Simulation summary

Q: What does HSE06 give for Ni6Ga4AlIn (I4/mmm)?
A: The cell volume per atom is 12.5 A^3/atom.

Q: What does r2SCAN+SOC give for WVGeSi3 (Cm) (remark: doubtful: it includes the strain energy of another functional's geometry)?
A: The formation energy is -0.24 eV per atom.

Q: What does SevenNet-0 (machine-learned potential) give for HgZn₄S₅ (I4̄)?
A: The cell volume per atom is 21.5 A^3/atom.

Q: What does r2SCAN give for Ba₂STe (R3m)?
A: The min. optical phonon freq. at Γ (imag. as negative) is 67.28 1/cm, the Tr(κL)/3 at 300 K is 2.528 W/m-K, the phonon thermal conductivity perpendicular to the c-axis at 300 K is 2.515 W/m-K, the phonon thermal conductivity along the c-axis at 300 K is 2.554 W/m-K and the average lattice thermal conductivity of the isotopically pure crystal at 300 K is 2.550 W/m-K.

Task: estimate the PBEsol result for La₂LiZnSi₂ (P6̄m2) (at the lattice parameters of La₂CuZnSi₂).
Answer: electron-phonon resistivity at 300 K 125.5 μΩ cm

Q: What does LDA give for Ti₂PtAu (Cmmm)?
A: The N(E) within ~0.2 eV of EF is 1.102 states/eV per atom and the mean carrier speed at the Fermi energy is 3.766 10⁵ m/s.

Q: What does rSCAN give for TaO (P4/nmm) (+1.2% uniaxial strain along [001])?
A: The N(E) within ~0.2 eV of EF is 0.638 states/eV per atom and the mean carrier speed at the Fermi energy is 3.927 10⁵ m/s.

Task: estimate the HSE06 result for GaAl₃N₄ (C2/m) (-3% equibiaxial strain in (001), other strain components zero).
Answer: calculated minimum direct energy gap 5.705 eV
Experimentally, Al0.75Ga0.25N (alloy, wurtzite, P63mc) has a band gap of 5.25 eV (film, 300 K, deep-UV photoluminescence).

Task: estimate the r2SCAN result for Li₂InBS₄ (I4̄).
Answer: min. optical phonon freq. at Γ (imag. as negative) 114.2 1/cm

Q: What does PET-OMat-S (machine-learned potential) give for Mg₄SnS₄Te (R3m)?
A: The incompressibility is 58 GPa.

Task: estimate the PBEsol result for LaRhAl₄Si₂ (P4/mmm).
Answer: N(E) within ~0.2 eV of EF 0.300 states/eV per atom, VRH shear modulus G 57.10 GPa, Hill Young's modulus EH 145.5 GPa, C11 180.9 GPa, C12 68.21 GPa and C13 68.46 GPa

Q: What does LDA give for vanadium disilicide (VSi₂) (Fm3̄m)?
A: The N(E) within ~0.2 eV of EF is 1.140 states/eV per atom and the mean carrier speed at the Fermi energy is 3.343 10⁵ m/s.

Task: estimate the HSE06 result for BaZnMgTe₃ (Cmcm).
Answer: calculated minimum direct energy gap 1.086 eV

Q: What does PBEsol give for MgHfIrAl (F-43m)?
A: The εs is 35.6.

Q: What does SevenNet-0 (machine-learned potential) give for Pb₆S₅Te (C2/m)?
A: The formation energy is -0.51 eV per atom.

Task: estimate the PET-OMAD-S (machine-learned potential) result for Sc₅InN₆ (P3̄m1).
Answer: VRH shear modulus G 133.8 GPa, Hill Young's modulus EH 327.0 GPa, C11 397.9 GPa, C12 102.0 GPa, C13 95.51 GPa and C33 383.8 GPa

Q: What does PET-OMat-S (machine-learned potential) give for TbCuP₂ (I4̄m2)?
A: The min. optical phonon freq. at Γ (imag. as negative) is 70.50 1/cm.

Q: What does Stillinger-Weber (force field) give for Cd₂Hg₂S₃Se (Amm2)?
A: The cell volume per atom is 25.7 A^3/atom.

Task: estimate the AM05 result for BaIn₄Bi₂ (C2/m).
Answer: N(E) within ~0.2 eV of EF 0.492 states/eV per atom

Q: What does PBEsol give for Na₂ZnSnSTe₃ (Cm) (remark: without LO-TO splitting)?
A: The highest-frequency Γ mode without LO–TO splitting is 298 1/cm.

Q: What does PBEsol give for Al₄C₂SSe (I4̄) (sheared by +3.6% between the [100] and [001] axes)?
A: The calculated minimum direct energy gap is 1.254 eV.

Task: estimate the r2SCAN result for TiPd3Zn2 (P4/mmm).
Answer: N(E) within ~0.4 eV of EF 0.412 states/eV per atom, spin polarization near the Fermi level 20.11 % and highest spin moment of any atom 0.692 μ_B

Task: estimate the PBEsol result for lithium tetraiodoaluminate (LiAlI₄) (I4̄).
Answer: cell volume per atom 39.1 A^3/atom

Q: What does LC-ωPBE+SOC give for Li₂CaPbBr₆ (R3)?
A: The C33 is 30.41 GPa, the C44 is 11.09 GPa, the Poisson's ratio (Hill) is 0.301, the polycrystalline longitudinal sound velocity is 2.858 km/s, the isotropic aggregate VS is 1.525 km/s and the elastic-constant Debye temperature TD is 166.1 K.